Simulation summary

| crystal | symmetry | system | expt. | functional | remark | result |
|---|---|---|---|---|---|---|
| tetragonal indium aluminum phosphide (InAlP2) | No. 115 | +3% biaxial strain in the (100) plane, other dimensions held | - | DFT (LDA) | - | ΔE vs. the undeformed cell 22.35 meV atom⁻¹; mean biaxial stress (tension positive) 5.024 GPa |
| rhombohedral silver calcium lead bromide (Ag2CaPbBr6) | No. 146 | - | - | DFT-r2SCAN | - | atomic volume 30.9 Å³ per atom |
| rhombohedral LaHBr2 | No. 160 | - | - | SCAN | doubtful: it includes the strain energy of another functional's geometry | enthalpy of formation -1.93 eV per atom |
| tetragonal lead mercury telluride (Pb2Hg3Te5) | No. 119 | on the lattice of Cd2Hg3Te5 | - | DFT-PBEsol | without LO-TO splitting | highest-frequency Γ mode without LO–TO splitting 167 cm^-1 |
| orthorhombic Ni-Pd-In-Sn compound Ni3Pd3In2Sn4 | No. 44 | - | - | DFT-PBEsol | - | atomic volume 18.5 Å³ per atom |
| orthorhombic barium triselenide | No. 63 | - | - | DFT (LDA) | without LO-TO splitting | highest-frequency Γ mode without LO–TO splitting 271 cm^-1 |
| tetragonal strontium molybdenum fluoride (SrMoF6) | No. 87 | +1% uniaxial strain along [110] | - | DFT-r2SCAN | - | average Poisson strain -0.014 % |
| rhombohedral vanadium disulfide | No. 160 | -1.2% uniaxial strain along [1-100] | - | r2SCAN+D3(BJ) | - | N(E) within ~0.2 eV of E_F 0.227 states/eV per atom; average band velocity magnitude at E_F 1.503 10⁵ m/s; near-E_F spin polarization -71.09 %; maximum atom-resolved spin moment 0.945 Bohr magnetons; ΔE vs. the undeformed cell 1.311 meV atom⁻¹; longitudinal stress in uniaxial tension (+) or compression (−) -2.021 GPa |
| cubic Cu6Si2N | No. 225 | - | - | DFT-PBEsol | - | atomic volume 11.6 Å³ per atom |
| SnGeSe4 | I-4 | - | - | DD-r2SCANH | - | calculated band-gap energy 2.70 eV |
| cubic KLiRbIrH6 | No. 216 | - | - | DFT-HSE06 | - | atomic volume 14.3 Å³ per atom |
| tetragonal Sc3SiN | No. 127 | - | - | DFT-HSE06 | - | calculated band-gap energy 0.00 eV |
| tetragonal Fr2LuAgI2Br4 | No. 139 | - | - | B3PW91 | - | calculated band-gap energy 4.01 eV |
| cubic hafnium ruthenium boride (Hf2Ru6B) | No. 225 | - | - | SCAN+rVV10 | - | N(E) within ~0.2 eV of E_F 1.097 states/eV per atom |
| rhombohedral lutetium tantalum carbide (LuTaC2) | No. 166 | - | - | TM | - | atomic volume 12.3 Å³ per atom |
| Cu2NiAl3 | P4/mmm | - | - | DFT-HSE06 | - | enthalpy of formation -0.39 eV per atom |
| tetragonal Hg2STe | No. 115 | +2% biaxial strain in the (001) plane | - | DFT-r2SCAN | - | lattice parameter a 4.522 Å; lattice constant c 6.037 Å; density ρ 7.544 g cm⁻³; mean nearest-neighbor separation 2.675 Å; minimum distance from Hg to its nearest neighbors 2.628 Å; longest center-to-vertex distance in the Hg coordination polyhedron 2.816 Å |
| hexagonal diplatinum silicide | - | - | Pt2Si (I4/mmm): formation enthalpy -190 kJ/mol (298.15 K, calorimetry) | DFT-HSE06 | - | enthalpy of formation -0.81 eV per atom |
| rock-salt nickel monoxide | - | - | ordered moment 1.77 μB (rocksalt (cubic), antiferromagnetic, for Ni) | r2SCAN+rVV10 | not the ground state | max. Γ phonon freq. (computed cell) 442.3 cm^-1; maximum atom-resolved spin moment 1.698 Bohr magnetons |
| tetragonal Mg-La-Pd compound Mg2La2Pd | No. 139 | +3% biaxial strain in the (001) plane, other dimensions held | - | DFT-PBEsol | doubtful | N(E) within ~0.2 eV of E_F 0.830 states/eV per atom |
| orthorhombic yttrium indium aluminum nitride (YIn2AlN4) | No. 25 | - | - | PET-OMAD-S (machine-learned potential) | - | atomic volume 14.6 Å³ per atom |
| tetragonal Ru2W2CN | No. 119 | - | - | DFT-PBEsol | - | N(E) within ~0.2 eV of E_F 0.843 states/eV per atom; direction-averaged Drude plasma frequency 4.702 eV; intraband plasma energy for polarisation parallel to the basal plane 5.165 eV; c-axis unscreened plasma energy 3.603 eV; direction-averaged ρλ 8.050 10⁻¹⁶ Ω m²; ρλ figure of merit for basal-plane transport 6.701 10⁻¹⁶ Ω m² |
| trigonal GaAl3As2P2 | No. 156 | - | - | PET-MAD-S 1.6 (machine-learned potential) | - | lowest zone-center optical phonon frequency (negative if imaginary) 58.72 cm^-1 |
| hexagonal Nb-Co-Al-Ga compound Nb3CoAl3Ga2 | No. 189 | on the lattice of Nb3CoAl3Si2 | - | DFT-HSE06 | - | calculated band-gap energy 0.00 eV |
| rhombohedral LuScB2O6 | No. 148 | on the lattice of LuAlB2O6 | - | DFT-HSE06 | - | calculated minimum direct band gap 7.034 eV |
| MgHfPd2 | Fm-3m | - | - | DFT-r2SCAN | - | lowest zone-center optical phonon frequency (negative if imaginary) 101.3 cm^-1 |
| monoclinic Ag2CdGeSe3Te | No. 8 | +0.8% biaxial strain in the (010) plane | - | DFT-PBEsol | - | atomic volume 27.2 Å³ per atom |
| cubic Y-Zr-Cu compound YZrCu2 | No. 225 | - | - | DFT-HSE06 | doubtful | enthalpy of formation -0.08 eV per atom |
| rhombohedral Zn4S3Te | No. 160 | -3% uniaxial strain along [0001] | - | Stillinger-Weber (force field) | without LO-TO splitting | highest-frequency Γ mode without LO–TO splitting 461 cm^-1 |
| La2TaVO8 | I-4m2 | - | - | PET-OMAD-S (machine-learned potential) | - | Hill-averaged shear modulus G_H 38.10 GPa; polycrystalline Young's modulus (Hill) 103.1 GPa; max. Γ phonon freq. (computed cell) 873.0 cm^-1; excess enthalpy over a mechanical mixture of I41/amd LaVO4 and I41/amd LaTaO4 1.277 meV atom⁻¹; Poisson's ratio (Hill) 0.353; v_L (polycrystal) 5.541 km s⁻¹ |
| monoclinic RbAsS2 | No. 9 | +2% biaxial strain in the (010) plane | - | SCAN+rVV10 | - | ΔE vs. the undeformed cell 3.169 meV atom⁻¹; mean biaxial stress (tension positive) 0.847 GPa |
| MgInAlTe4 | I-4 | - | - | PET-MAD-S 1.6 (machine-learned potential) | - | compression modulus 26 GPa |